Rb2In2TeS3 (Fmm2); r2SCAN+rVV10; volume 29.5 Å³ per atom
V2O3F2 (C2/m); r2SCAN+U+rVV10; volume 11.3 Å³ per atom
BiInSnGeTe6 (R3); r2SCAN+rVV10; volume 33.8 Å³ per atom
WO3 (tungstic oxide) (P-421c), spin polarisation off; DFT (r2SCAN); volume 13.4 Å³ per atom; vs experimental value: WO3 (P21/c): volume 13.24 Å³/atom (diffraction)
SiTe (silicon monotelluride) (Cmc21); r2SCAN+D4; volume 29.0 Å³ per atom
Zn3Ta2Se3 (Pmc21); DFT (r2SCAN); volume 21.4 Å³ per atom
Mn2GeAs3 (Imm2); DFT (r2SCAN); volume 23.3 Å³ per atom
ZnAlGe5P3 (Imm2); DFT (r2SCAN); volume 21.3 Å³ per atom
La2Sc2O (P4/mmm); DFT (r2SCAN); volume 24.2 Å³ per atom
In3MoS2 (P-6m2); r2SCAN+rVV10; volume 22.1 Å³ per atom
AgCdInS3 (Cm); r2SCAN+rVV10; volume 24.5 Å³ per atom
CaZn2Al2Ge2 (P-3m1); DFT (r2SCAN); volume 20.4 Å³ per atom